Computed values

r2SCAN+D3(BJ) gives wurtzite AlP in P63mc (at 0.5 GPa) a volume of 20.2 Å³ per atom. PET-OMAD-S (machine-learned potential) predicts that L12 LuAl3 in Pm-3m (+1% biaxial strain in the (001) plane) has a volume of 18.3 Å³ per atom. When CuInO2 (R-3m) is measured, the volume is 13.60 Å³/atom (diffraction). PET-OMat-S+D3(BJ) (machine-learned potential) gives delafossite CuInO2 in R-3m a volume of 13.9 Å³ per atom. As measured, LaCo5 (P6/mmm) has a volume of 14.96 Å³/atom (diffraction). DFT-PBE gives CaCu5-type LaCo5 a volume of 14.5 Å³ per atom. In the lab, unstrained BeO (P63mc) shows a volume of 6.90 Å³/atom (diffraction). revPBE+D3(BJ) gives wurtzite BeO in P63mc (+2.4% biaxial strain in the (10-10) plane) a volume of 7.1 Å³ per atom. When NiSi (Pnma) is measured, the volume is 12.10 Å³/atom (diffraction). SevenNet-0 (machine-learned potential) predicts that B20 NiSi has a volume of 11.5 Å³ per atom. In experiments on Li2PdO2 (Immm), the volume is 10.41 Å³/atom (diffraction). DFT-PBEsol predicts that Li2PdO2 in Immm has a volume of 10.3 Å³ per atom. DFT-PBEsol predicts that TiMoN2 in P-6 (under uniaxial strain of -1% in the [1-100] direction) has a volume of 10.2 Å³ per atom.